First-principles data

## MgCd3Se2Te2 (Pm)
MACE-MPA-0+D3(BJ) (machine-learned potential) results
atomic volume: 31 Å³/atom

## MgLa2O4 (I4/mmm)
SevenNet-l3i5 (machine-learned potential) results
atomic volume: 14 Å³/atom

## β-MgCl2
PBE+D3(BJ) results
atomic volume: 22 Å³/atom
experiment: volume = 22.68 Å³/atom (diffraction)

## NiCo2S4 (Fd-3m, no. 227)
LDA results
atomic volume: 14 Å³/atom

## cubic RbCdCl3 (Pm-3m)
PBE results
atomic volume: 29 Å³/atom
experiment: RbCdCl3 (Pnma): volume = 26.90 Å³/atom (diffraction)

## rock-salt SnTe (Fm-3m, no. 225)
PBEsol results
atomic volume: 31 Å³/atom
experiment: volume = 31.45 Å³/atom (diffraction)

## BaSr3Ag8As8 (I4/mmm)
PBE results
atomic volume: 23 Å³/atom

## NiCdAl4 (C2/m, no. 12)
WC results
atomic volume: 18 Å³/atom

## In2Ga3AlSb3As3 (Cm, no. 8)
PBEsol results
atomic volume: 27 Å³/atom

## cubic Ag2O (Pn-3m, no. 224)
PBE results
atomic volume: 19 Å³/atom
experiment: volume = 17.50 Å³/atom (diffraction)

## Ni2GeSi (Pmm2, no. 25)
MACE-MPA-0 (machine-learned potential) results
atomic volume: 12 Å³/atom

## Ba (Im-3m)
revPBE results
atomic volume: 58 Å³/atom
experiment: volume = 62.50 Å³/atom (5 K, diffraction)

## ThCr2Si2-type BaFe2As2
PET-OMat-S (machine-learned potential) results
atomic volume: 20 Å³/atom
experiment: volume = 20.43 Å³/atom (293 K, diffraction)

## CsRbTi4C2P2 (I4mm, no. 107)
r²SCAN results
atomic volume: 24 Å³/atom

## Zr2As3PS12 (Pm)
r²SCAN results
atomic volume: 27 Å³/atom

## Al6As5P (P31m, no. 157)
r2SCAN+D3(BJ)-ATM results
atomic volume: 22 Å³/atom

## MgCuF3 (Pm-3m)
PET-MAD-S 1.6 (machine-learned potential) results
atomic volume: 11 Å³/atom

## TiNiSi2 (Pmn2_1, no. 31)
PBEsol results
atomic volume: 13 Å³/atom

## CdIn2Se2S2 (C2, no. 5)
r²SCAN results
atomic volume: 28 Å³/atom

## anatase-type ZrO2
MACE-MPA-0 (machine-learned potential) results
atomic volume: 15 Å³/atom
experiment: ZrO2 (P21/c): volume = 11.73 Å³/atom (298 K, diffraction)

## BaAgAs (P63/mmc)
PBEsol results
atomic volume: 27 Å³/atom
experiment: volume = 27.32 Å³/atom (diffraction)

## In2AsP (P-4m2, no. 115)
LDA results
atomic volume: 26 Å³/atom

## CoPtGeSi (Pmc2_1, no. 26)
MACE-MPA-0 (machine-learned potential) results
atomic volume: 14 Å³/atom

## InAl3Ga2N6 (Cm)
PBE results
atomic volume: 12 Å³/atom